In7CdBa2 in P-4m2, #115 by PBEsol -> volume 29 Å³ per atom
Ta2Ag2Se5S in Cm, #8, uniaxial strain ε = +2% along [010] by PBEsol -> volume 20 Å³ per atom
YNbS4 in C2/c by r2SCAN -> volume 22 Å³ per atom
BiSr2SbO6 in R-3, #148, external pressure of 8 GPa by PET-MAD-S 1.6 (machine-learned potential) -> volume 14 Å³ per atom
SrPtAl in P213 by r2SCAN -> formation energy -1.0 eV per atom
WTiIr2O8 in Cmm2, -0.5% biaxial strain in the (100) plane by LDA -> energy relative to the unstrained cell 1.074 meV/atom, mean in-plane stress, positive in tension -3.331 GPa
CrTi5N6 in C2/m, #12 by r2SCAN (remark: not the ground state; doubtful: it includes the strain energy of another functional's geometry) -> formation energy -1.8 eV per atom
Sn2NiZr6 in P-62m, #189, keeping the Zr6NiGa2 lattice by PBEsol -> density of states within about 0.2 eV of the Fermi level 0.942 states/eV per atom
Ru2Ir3Cr in Amm2, #38, uniaxial strain ε = -1.5% along [010] by r2SCAN -> calculated band gap 0.0 eV
FeNiHf2O6 in R3 by SevenNet-0 (machine-learned potential) (remark: without LO-TO splitting) -> highest zone-center phonon 601 cm⁻¹
GaAlNb2Zr2 in P4mm, #99 by MACE-MPA-0 (machine-learned potential) -> energy relative to the P4/nmm order -0.141 meV/atom
BiPd2 in Cmc21, #36, keeping the Pd2Sb lattice by PBEsol -> density of states within about 0.4 eV of the Fermi level 0.308 states/eV per atom, shear modulus (Hill average) 40.97 GPa, Young's modulus (Hill average) 114.6 GPa, Poisson's ratio (Hill average) 0.398, longitudinal speed of sound in a polycrystal 4.215 km/s, transverse speed of sound in a polycrystal 1.734 km/s
MgCo2 in Fd-3m by PBEsol -> volume 13 Å³ per atom
RhCo3Ag3Cu in P-4m2 by PBEsol -> density of states within about 0.2 eV of the Fermi level 1.109 states/eV per atom, spin polarisation near the Fermi level -68.56 %, largest spin moment on one atom 1.782 μB
Ni3IrV4 in R-3m, #166 by PBEsol+DMFT -> largest lasting moment of a d shell in the paramagnet 0.764 μB, largest instantaneous moment of a d shell 2.068 μB, mass enhancement of the quasiparticles 1.603
V7Ni in Im-3m by LDA -> volume 12 Å³ per atom
NiRe5 in P4/mmm, #123 by TM (remark: doubtful: it includes the strain energy of another functional's geometry) -> formation energy 0.1 eV per atom
Cu2YMg in Fm-3m, #225 by r2SCAN -> lowest optical phonon at the zone centre (negative if imaginary) 79.91 cm⁻¹
Ti2IrSi2 in P4/mbm by SevenNet-0 (machine-learned potential) -> shear modulus (Hill average) 45.41 GPa, Young's modulus (Hill average) 124.3 GPa, elastic constant C11 252.8 GPa, elastic constant C12 171.1 GPa, elastic constant C13 133.7 GPa, elastic constant C33 146.5 GPa
Pb2SnI6 in R-3m by LDA (remark: doubtful) -> hole mass (harmonic mean over directions) 1.409 m_e
AlIn2YN4 in C2/m, #12 by PET-OMat-S (machine-learned potential) -> formation energy -0.5 eV per atom
Hf4Y3LaO14 in R-3m, #166, -1% (0001) biaxial strain by TPSSh -> calculated smallest direct gap 4.616 eV
TiMo2WSe8 in P3m1, #156 by vdW-DF2 -> volume 24 Å³ per atom
Sn3Ca4O10 in I4/mmm, #139 by N12 -> volume 13 Å³ per atom
VNa3Te4 in P-43m, #215, keeping the Ag3VTe4 lattice by HSE06 -> mean distance to the nearest neighbour 2.605 Å, mean distance from the Na site to its 4 nearest neighbours 2.731 Å
L12-ordered Pt3Co, uniaxial strain ε = -1.5% along [110] by PBEsol+SOC -> magnetic moment 0.7 μB per atom; vs lab value: unstrained Co0.25Pt0.75 (Pm-3m): saturation moment per atom = 0.7 μB
InB2NSb2 in Cm, #8 by PBEsol -> formation energy 0.2 eV per atom
GaMgF5 in C2/c, #15 by LDA -> hole mass (harmonic mean over directions) 3.402 m_e
Gd3Te2F4 in I4/mmm, #139 by PBEsol -> magnetic moment 2.2 μB per atom
CrZrSb in Pnma, #62, [010] axis strained by +1.6%, remaining dimensions unchanged by r2SCAN -> largest spin moment on one atom 3.484 μB, energy relative to the unstrained cell 2.739 meV/atom, uniaxial stress, positive in tension 2.711 GPa
ZnPdCoCa2 in Imm2, #44, keeping the Ca2IrPdZn lattice by PBEsol -> mean distance to the nearest neighbour 2.687 Å, mean distance from the Co site to its 10 nearest neighbours 2.860 Å
PbSi8C in R3m, #160 by r²SCAN+SOC -> volume 20 Å³ per atom